Computed values

BeMg$_2$ZnSeTe$_3$ in Amm2, no. 38 was studied in PET-MAD-S 1.6 (machine-learned potential) (remark: without LO-TO splitting), where its highest Γ-point phonon frequency equals 439 cm⁻¹.

Ba2LaNbO6 in C2/m (+2% uniaxial strain along [100], other dimensions held) was studied in r2SCAN (remark: without LO-TO splitting), where its highest Γ-point phonon frequency equals 750 cm⁻¹.

Y$_2$ScAg$_3$ in P4/mmm, no. 123 was studied in PET-OMAD-S (machine-learned potential) (remark: without LO-TO splitting), where its highest Γ-point phonon frequency equals 186 cm⁻¹.

Within PET-OMat-S (machine-learned potential), LiCd$_2$GaS$_4$ in I-42m, no. 121 ((001) in-plane biaxial strain of +3%, no out-of-plane cell relaxation) (remark: without LO-TO splitting) is found to have a highest Γ-point phonon frequency of 300 cm⁻¹.

Within r2SCAN, Mn$_2$Ge$_3$S$_2$Se$_3$ in R3m, no. 160 (external pressure of 0.5 GPa) (remark: without LO-TO splitting) is found to have a highest Γ-point phonon frequency of 255 cm⁻¹.

ReB$_2$ in R-3m, no. 166 was studied in r2SCAN (remark: without LO-TO splitting), where its highest Γ-point phonon frequency equals 882 cm⁻¹.

Within r2SCAN, NaPbTlBr$_6$ in P312, no. 149 (remark: without LO-TO splitting) is found to have a highest Γ-point phonon frequency of 142 cm⁻¹.

Within r2SCAN, MgCdSe$_2$ in P4/mmm, no. 123 (remark: without LO-TO splitting) is found to have a highest Γ-point phonon frequency of 176 cm⁻¹.

TaRh$_3$ in P6$_3$/mmc, no. 194 was studied in HSE06 (remark: without LO-TO splitting), where its highest Γ-point phonon frequency equals 262 cm⁻¹.

Cd$_2$Hg$_2$ZnS$_5$ in R3m, no. 160 was studied in PBEsol (remark: without LO-TO splitting), where its highest Γ-point phonon frequency equals 320 cm⁻¹.

Within PBEsol, InNbO4 in P2/c (+1.5% shear strain between [100] and [010]) (remark: without LO-TO splitting) is found to have a highest Γ-point phonon frequency of 789 cm⁻¹. In experiments on unstrained InNbO4 (P2/c), the highest zone-centre phonon is 817 cm⁻¹ (powder, Raman spectroscopy).

Within PET-OMAD-S (machine-learned potential), Sc$_2$N in P6$_3$mc, no. 186 (remark: without LO-TO splitting) is found to have a highest Γ-point phonon frequency of 495 cm⁻¹.

AgInGeSe$_4$ in I-4, no. 82 (ε = +1.5% along [001], all other strain components zero) was studied in PBEsol (remark: without LO-TO splitting), where its highest Γ-point phonon frequency equals 268 cm⁻¹.

Within PBEsol, SrCa$_2$N$_2$ in P-3m1, no. 164 (remark: without LO-TO splitting) is found to have a highest Γ-point phonon frequency of 396 cm⁻¹.

Within PBEsol, Cs$_3$RbSe$_2$ in P-4m2, no. 115 (remark: without LO-TO splitting) is found to have a highest Γ-point phonon frequency of 106 cm⁻¹.

Sc$_3$In$_3$Ga$_2$N$_8$ in P2/m, no. 10 ((010) in-plane biaxial strain of +2.4%, no out-of-plane cell relaxation) was studied in r2SCAN (remark: without LO-TO splitting), where its highest Γ-point phonon frequency equals 608 cm⁻¹.

MgIn$_2$GeN$_4$ in I-42m, no. 121 ((100) in-plane biaxial strain of -1.5%, no out-of-plane cell relaxation) was studied in r2SCAN (remark: without LO-TO splitting), where its highest Γ-point phonon frequency equals 720 cm⁻¹.

Hg$_3$S$_2$Se in Imm2, no. 44 (lattice fixed to that of Cd$_3$S$_2$Se) was studied in r2SCAN (remark: without LO-TO splitting), where its highest Γ-point phonon frequency equals 280 cm⁻¹.

Within r2SCAN, baddeleyite TiO$_2$ (shear strain of +1.5% between the [100] and [010] directions) (remark: without LO-TO splitting) is found to have a highest Γ-point phonon frequency of 797 cm⁻¹. In experiments on unstrained TiO2 (rutile, P42/mnm), the highest zone-centre phonon is 826 cm⁻¹ (single crystal, B2g mode).

BeO in P42/mnm (+4.5% uniaxial strain along [100]) was studied in PBEsol (remark: without LO-TO splitting), where its highest Γ-point phonon frequency equals 958 cm⁻¹. In experiments on unstrained BeO (bromellite, P63mc), the highest zone-centre phonon is 1097 cm⁻¹ (Raman).

Within PBEsol, Sn3Ge2Si in Imm2 (remark: without LO-TO splitting) is found to have a highest Γ-point phonon frequency of 365 cm⁻¹.

Within HSE06, Cr3Si-type Nb$_3$Rh ((001) in-plane biaxial strain of +1.5%, no out-of-plane cell relaxation) (remark: without LO-TO splitting) is found to have a highest Γ-point phonon frequency of 314 cm⁻¹.

Y6BiO12 in R-3 (-1.5% biaxial strain in the (11-20) plane) was studied in MACE-MPA-0 (machine-learned potential) (remark: without LO-TO splitting), where its highest Γ-point phonon frequency equals 618 cm⁻¹.

Within HSE06, Cd5Hg2S6Se in Imm2 (-1% uniaxial strain along [100]) (remark: without LO-TO splitting) is found to have a highest Γ-point phonon frequency of 292 cm⁻¹.